Simulation summary

formula, symmetry, case, expt., theory, remark, result
GaPV2O8, C2/m, on the lattice of AlGaV2O8, -, r²SCAN, -, largest local spin magnetic moment μ_spin 0.753 Bohr magnetons
pyrophanite (MnTiO3), R-3, -, "ordered moment = 4.55 μB (for Mn, at 4.2 K, by neutron diffraction)", mBEEF, -, largest local spin magnetic moment μ_spin 4.478 Bohr magnetons
CaMnF6, #148, -, -, optB86b-vdW+U, -, largest local spin magnetic moment μ_spin 2.908 Bohr magnetons
copper(II) metasilicate, #51, under uniaxial strain of +3% in the [010] direction, -, LC-ωPBE, not the ground state, largest local spin magnetic moment μ_spin 0.773 Bohr magnetons
Rb2MoCl4Br2, #139, -, -, HISS, -, largest local spin magnetic moment μ_spin 1.551 Bohr magnetons
Sr2MnO2Cl2, I4/mmm, "+1.6% uniaxial strain along [001], other dimensions held", -, r²SCAN, -, largest local spin magnetic moment μ_spin 4.234 Bohr magnetons; strain energy Es 1.111 meV atom⁻¹; uniaxial normal stress (compression negative) 1.134 GPa
FeGa2Te4, #111, under uniaxial strain of -3.6% in the [001] direction, -, HSE06, not the ground state, largest local spin magnetic moment μ_spin 3.600 Bohr magnetons; strain energy Es 4.661 meV atom⁻¹; uniaxial normal stress (compression negative) -1.295 GPa
ZnMnO3, R-3, -, -, HSE06, -, largest local spin magnetic moment μ_spin 2.760 Bohr magnetons
copper(I) chromite, #63, pressure: 6 GPa, "CuCrO2 (R-3m) at ambient pressure: ordered moment = 2.8 μB (single crystal, for Cr, 5 K, neutron diffraction)", PBEsol+SOC, -, largest local spin magnetic moment μ_spin 2.582 Bohr magnetons; magnitude of the largest atomic orbital magnetic moment 0.028 Bohr magnetons
Ba2CrVSO5, I4mm, on the lattice of Ba2CrNbSO5, -, WC, -, largest local spin magnetic moment μ_spin 2.693 Bohr magnetons
MgMn2Hg2Te5, #44, in the MgCd2Hg2Te5 lattice, -, r²SCAN50, -, largest local spin magnetic moment μ_spin 4.796 Bohr magnetons
ScSbMn2O6, #146, -, "ordered moment = 4.62 μB (for Mn, 4 K, neutron powder diffraction)", LDA, not the ground state, largest local spin magnetic moment μ_spin 4.755 Bohr magnetons